DFT-LDA predicts that Pt7Sb (Fm-3m) has a volume of 15 Å³/atom. PET-OMAD-S (machine-learned potential) predicts that Ta₃Ru (Pm3̄n) has a longitudinal speed of sound in a polycrystal of 4.725 km/s, a transverse speed of sound in a polycrystal of 2.525 km/s and an elastic Debye temperature of 328.6 K. MACE-MPA-0 (machine-learned potential) predicts that IrRhZnGa (F-43m) (-3% biaxial strain in the (110) plane) has a volume of 13 Å³/atom. r2SCAN meta-GGA predicts that Cd2HgZn2Se5 (R3m) has a density of 5.967 g/cm³, a mean distance to the nearest neighbour of 2.537 Å, a lattice constant a of 4.195 Å, a lattice constant c of 52.09 Å and a mean distance from the Se site to its 4 nearest neighbours of 2.584 Å. DFT (PBEsol) predicts that NaLiCuPS₄ (I4̄) (remark: doubtful: the cell and its end members may not have kept one structure) has an energy of mixing from Na2CuPS4 and Li2CuPS4 in the I-4 structure of -12.78 meV/atom. WC predicts that CsTlBa2Br6 (R3) has a volume of 44 Å³/atom. EAM (force field) predicts that MoPt₅ (Cmmm) has a bulk modulus of 246 GPa. HSE06 hybrid DFT predicts that Sn₂ZnO₃ (P2₁/m) has a mean electron effective mass of 0.42 m_e. DFT (PBEsol) gives SrTiF₆ (R3̄) a theoretical band gap of 5.0 eV. HSE06 hybrid DFT gives LaNi2PC (Cmcm) a density of states within about 0.2 eV of the Fermi level of 0.547 states/eV per atom. r2SCAN+D3(BJ) predicts that HfTiSe₂Te₂ (P3̄m1) (under uniaxial strain of +1.5% in the [112̄0] direction) has a density of states within about 0.2 eV of the Fermi level of 0.408 states/eV per atom, an energy relative to the unstrained cell of 1.694 meV/atom and a uniaxial stress, positive in tension of 1.375 GPa. r2SCAN meta-GGA gives Mg₆Hf₂ZrIn₃ (C2/m) (P = 8 GPa) a lattice constant a of 10.53 Å, a lattice constant b of 5.960 Å, a lattice constant c of 7.373 Å, a density of 6.737 g/cm³, a mean distance to the nearest neighbour of 2.978 Å and a shortest distance from Hf to its first shell of neighbours of 2.976 Å. DFT (PBEsol) predicts that marcasite-type RuN₂ (P = 3 GPa) (remark: without LO-TO splitting) has a highest zone-center phonon frequency of 1022 cm-1. HSE06 hybrid DFT predicts that GeClBr (Pnma) (on the lattice of GeClI) has a theoretical band gap of 3.5 eV. r2SCAN+D3(BJ) gives CdHg₂TeSSe (P2₁) an energy of mixing from CdHg2S2Se and CdHg2Te2Se in the Cmc21 structure of 5.538 meV/atom. In experiments on CdSe0.6Te0.4 (hexagonal, P63mc), the band gap is 1.55 eV (film, optical absorption). N12 predicts that Cd₅Se₃Te₂ (R3m) (uniaxial ε_[0001] = +1.5%, ε_⊥ = 0) (remark: doubtful: the gap is so narrow that the bands may be crossed or inverted) has a theoretical smallest direct gap of 0.116 eV.